Calculated properties

VHf<sub>7</sub>Si<sub>8</sub> (Pmmm)
functional: PET-OMAD-S (machine-learned potential)
volume: 17 Å³ per atom

In<sub>2</sub>TeSe (P4/mmm)
functional: DFT (PBEsol)
energy of formation: -0.1 eV per atom

WReTe4 (P-6m2)
functional: optB88-vdW
density of states within about 0.2 eV of the Fermi level: 0.602 states/eV per atom

Hf<sub>3</sub>TiW<sub>8</sub> (R3m)
functional: DFT (PBEsol)
volume: 18 Å³ per atom

ZrMoC<sub>2</sub> (P4/mmm), in the unit cell of TaMoC<sub>2</sub>
functional: WC
density of states within about 0.2 eV of the Fermi level: 0.392 states/eV per atom
mean Fermi velocity: 6.599 10⁵ m/s

In<sub>3</sub>PAsSb (Imm2)
functional: PET-OMat-S (machine-learned potential)
shear modulus (Hill average): 22.74 GPa
Young's modulus (Hill average): 58.60 GPa
Poisson's ratio (Hill average): 0.289
Vickers hardness (empirical estimate): 3.433 GPa
longitudinal speed of sound in a polycrystal: 3.854 km/s
transverse speed of sound in a polycrystal: 2.101 km/s

RuNiSi2 (P21), -3.6% biaxial strain in the (001) plane
functional: DFT (PBEsol)
longest distance from Ni to its first shell of neighbours: 2.869 Å
strain normal to the (001) plane: 3.878 %

B2 nickel monoaluminide, P = 4 GPa
functional: PBE+D2
calculated band gap: 0.0 eV
measured: NiAl (CsCl structure, Pm-3m) at ambient pressure: band gap = 0 eV (metallic, no gap)

Pb2ZrTiO6 (Pmm2)
functional: DFT (PBE)
remark: doubtful: it includes the strain energy of another functional's geometry
energy of formation: -2.4 eV per atom

TaMo<sub>3</sub>N<sub>4</sub> (P-3m1)
functional: PET-OMat-S (machine-learned potential)
energy of formation: -0.6 eV per atom

In<sub>4</sub>P<sub>2</sub>AsSb (Pmm2), ε_[010] = +2.25%, uniaxial
functional: PBE+D4
volume: 29 Å³ per atom

GeSi<sub>3</sub> (P3m1), P = 0.5 GPa
functional: revPBE
volume: 21 Å³ per atom

YbMnO<sub>2</sub> (R-3m)
functional: r2SCAN+rVV10
remark: not the ground state; 4f moments left out
largest spin moment on one atom: 4.512 μB

CuZn<sub>2</sub>GaSe<sub>4</sub> (R3m)
functional: DFT (r2SCAN)
volume: 23 Å³ per atom

LiSbSe<sub>2</sub>, nanosheet, biaxial strain ε<sub>∥</sub> = +2%
functional: DFT (PBEsol)
mean distance to the nearest neighbour: 2.627 Å
height between the outermost atoms: 8.571 Å
shortest distance from Se to its first shell of neighbours: 2.502 Å
longest distance from Se to its first shell of neighbours: 2.929 Å

Tl<sub>2</sub>O (dithallium oxide), nanosheet
functional: HSE06@PBE
electron affinity: 3.8 eV

NbMoCr<sub>2</sub>Al<sub>2</sub>C<sub>2</sub> (P3m1)
functional: DFT (PBEsol)
calculated band gap: 0.0 eV

Cr<sub>7</sub>MoN<sub>8</sub> (Cm)
functional: PW91
remark: doubtful
calculated band gap: 0.0 eV

Hf<sub>4</sub>S<sub>7</sub>Se (P3m1)
functional: SevenNet-l3i5+D3(BJ) (machine-learned potential)
bulk modulus: 42 GPa

K2PtH4 (I4/mmm), -2.4% uniaxial strain along [100], other dimensions held
functional: DFT (PBEsol)
energy relative to the unstrained cell: 1.105 meV/atom
uniaxial stress, positive in tension: -0.657 GPa

Cu<sub>2</sub>Cd<sub>3</sub>P<sub>10</sub> (R3m), ε_[1-100] = -0.5%, uniaxial
functional: PET-OMat-S (machine-learned potential)
volume: 20 Å³ per atom

GdFeO3-type monostrontium ruthenate, -2.4% equibiaxial strain in (100)
functional: DFT (PBEsol)
volume: 12 Å³ per atom
measured: unstrained SrRuO3 (Pnma): volume = 12.08 Å³/atom (diffraction)

L10 PtZn (P4/mmm), P = 12 GPa
functional: DFT (PBE)
change in volume: -5.745 %

AlCu (P6<sub>3</sub>/mmc)
functional: DFT (PBE)
density of states within about 0.2 eV of the Fermi level: 0.428 states/eV per atom
mean Fermi velocity: 9.603 10⁵ m/s